DFT results

[r2SCAN+D3(BJ)] YCuP2S6 (space group P-31c): density = 3.207 g/cm³, mean distance to the nearest neighbour = 2.150 Å, lattice constant a = 6.141 Å, lattice constant c = 12.90 Å, mean distance from the S site to its first shell of neighbours = 2.021 Å
[r2SCAN+rVV10] tin diselenide (space group #140): volume = 25.5 Å³/atom; vs experimental value: SnSe2 (P-3m1): volume 25.74 Å³/atom (diffraction)
[BEEF-vdW] Ca2MgTl4Al2 (space group P-1), P-1 order with 67% unlike pairs (remark: doubtful: it includes the strain energy of another functional's geometry): energy relative to the C2/m order = 16.29 meV/atom
[r²SCAN] La2Ni2Au (space group #65): longest distance from Au to its first shell of neighbours = 2.764 Å
[r2SCAN+D3(BJ)] LaZnAl2Ga (space group #107): density of states within about 0.2 eV of the Fermi level = 0.276 states/eV per atom
[GGA-PBEsol] Sc3RhCo2 (space group #139), I4/mmm-type order, 56% pairs of dissimilar atoms: energy of formation = -0.57 eV/atom
[r²SCAN] LiLuNiSn (space group #216): hole mass (harmonic mean over directions) = 0.260 m_e
[LDA] Nb5Pb (space group #65): density of states within about 0.2 eV of the Fermi level = 0.836 states/eV per atom
[PBE0] Cu2In2S3Te (space group #5): computed band gap = 1.80 eV
[HSE] CaBeAsH (space group #156), cell parameters taken from CaBePH: computed smallest direct gap = 3.044 eV, shear modulus (Hill average) = 66.47 GPa, Young's modulus (Hill average) = 159.8 GPa, elastic constant C11 = 217.3 GPa, elastic constant C12 = 57.44 GPa, elastic constant C13 = 40.29 GPa
[r²SCAN] Cu2VSeS3 (space group #8) (remark: doubtful: it includes the strain energy of another functional's geometry): energy of formation = -0.59 eV/atom
[r²SCAN] Cs2AgAuS2 (space group #187): lowest optical phonon at the zone centre (negative if imaginary) = -76.19 cm⁻¹
[GGA-PBEsol] Ir6GaAl5 (space group #65): density of states within about 0.4 eV of the Fermi level = 0.369 states/eV per atom, shear modulus (Hill average) = 101.4 GPa, Young's modulus (Hill average) = 267.7 GPa, Poisson's ratio (Hill average) = 0.320, longitudinal speed of sound in a polycrystal = 5.228 km/s, transverse speed of sound in a polycrystal = 2.692 km/s
[LDA] ordered ZnS0.5Se0.5 (space group #8), under uniaxial strain of -1% in the [100] direction: mean electron mass = 0.13 m_e
[GGA-PBEsol] Pt4NiCu5 (space group #123): density of states within about 0.2 eV of the Fermi level = 1.034 states/eV per atom, spin polarisation near the Fermi level = -17.68 %, largest spin moment on one atom = 0.267 μB
[LDA] TiVSnS6 (space group #146) (remark: doubtful: it includes the strain energy of another functional's geometry): energy of formation = -1.00 eV/atom